First-principles data

Calculations on GdEuReC₂ (space group Pnma) with PBE+U yield a calculated E_CBM − E_VBM over the mesh k-points only (may exceed the true Eg, taken as 0 if below 0.1 eV) of 0.00 eV.

With PBEsol, we obtain for 2H-YCuO2 (space group P63/mmc) (at 6 GPa) a calculated VBM–CBM gap of 2.7 eV. When YCuO2 (phase not stated) at ambient pressure is measured, the optical gap is 3.5 eV.

Calculations on WMoSSe3 (space group P3m1) with PBE+D3(BJ) yield an electron effective mass of 0.59 m_0.

Calculations on In4Te2SeS (space group Cm) (-1.5% biaxial strain in the (100) plane) with HSE06@PBE yield a calculated smallest valence-to-conduction band gap at the same k-point of 1.049 eV.

Calculations on In₃Ga₃Al₂P₈ (space group P3m1) with PBE yield a volumetric mass density of 3.880 g/cc, an average distance from each atom to its closest neighbor of 2.426 Å, a lattice parameter a of 4.000 Å, a cell length c of 26.42 Å and an average of the 4 shortest interatomic distances from the P site of 2.460 Å.

With PET-MAD-S 1.6 (machine-learned potential), we obtain for RuNi (space group R-3m) (-0.75% (0001) biaxial strain) an elastic strain energy of 2.514 meV atom⁻¹ and a mean in-plane stress σ∥ (positive = tensile) of -4.536 GPa.

With PBE, we obtain for marcasite-type FeP2 (space group Pnnm) (remark: without LO-TO splitting) an ω_max(Γ) of 477 1/cm.

Calculations on Li2CO3 (space group P63/mmc) with PBE yield a calculated VBM–CBM gap of 4.0 eV. In the lab, Li2CO3 (C2/c) shows an optical gap of 7.5 eV (roughly, between 7.1 and 7.6 eV by the onset's assumed shape, at 295 K, by reflection electron energy loss spectroscopy).

With LDA, we obtain for rhombohedral KAsF6 (space group R-3) a B0 of 37 GPa.

With PET-MAD-S 1.6+D3(BJ) (machine-learned potential), we obtain for anatase (TiO₂) (+1% (001) biaxial strain) an elastic strain energy of 2.067 meV atom⁻¹ and a mean in-plane stress σ∥ (positive = tensile) of 2.949 GPa.

Calculations on a two-dimensional (2D) nanosheet of GaAsP₂ (uniaxially strained by +0.75% along a shortest lattice vector) with WC (remark: doubtful) yield an EA of 5.3 eV.

With PBEsol, we obtain for brannerite-type MnV2O6 (space group C2/m) (-3% biaxial strain in the (010) plane) a lattice parameter a of 8.989 Å, a lattice constant b of 3.565 Å, a cell length c of 6.362 Å, a volumetric mass density of 4.498 g/cc, an average distance from each atom to its closest neighbor of 1.759 Å and a smallest first-neighbour distance of manganese of 1.923 Å. Experimentally, MnV2O6 (C2/m) has a = 9.301, b = 3.532, c = 6.752 Å (powder XRD, on the paper's own axes).